First-principles data

Calculations on D022 NbAl3 (I4/mmm) with HSE06 yield a calculated band-gap energy of 0.00 eV. When NbAl3 (tI8 (Al3Ti type), I4/mmm) is measured, the band gap is 0 eV (a metal, no gap).

Calculations on ZnAc$_2$O$_4$ (I4/mmm, tetragonal) with SCAN yield a calculated band-gap energy of 1.24 eV.

Calculations on CsInCl$_3$ (Fm-3m, cubic) with HSE06 yield a calculated band-gap energy of 1.96 eV. In experiments on CsInCl3 (charge-ordered distorted double perovskite, I4/m), the optical gap is 3.0 eV (300 K, optical absorbance).

With rSCAN, we obtain for YMnSi (P4/nmm) a calculated band-gap energy of 0.00 eV.

Calculations on Be3Zn2SeTe4 (R3m) (-0.75% uniaxial strain along [11-20]) with HSE06 yield a calculated band-gap energy of 2.17 eV.

Calculations on In2Ga3As4P (I-4m2) with HSE06 yield a calculated band-gap energy of 0.98 eV.

With r2SCAN, we obtain for CaGe (Cmcm, orthorhombic) a calculated band-gap energy of 0.00 eV.

With WC, we obtain for BeZnS$_2$ (P3m1, trigonal) a calculated band-gap energy of 2.96 eV.

With HSE06, we obtain for TaRh2Cu (Fm-3m) a calculated band-gap energy of 0.00 eV.

With HSE06, we obtain for AuCuAl2Se4 (I-4) a calculated band-gap energy of 1.76 eV.

Calculations on NaBaAgVSe$_4$ (I-4, tetragonal) with HSE06 (remark: doubtful) yield a calculated band-gap energy of 0.89 eV.

Calculations on Sb$_2$O$_3$ (P2$_1$/c, monoclinic) (under biaxial strain of -3.6% in the (010) plane, other dimensions fixed) with evGW0@r2SCAN yield a calculated band-gap energy of 3.26 eV. In experiments on unstrained Sb2O3 (phase not stated), the band gap is 4.2 eV.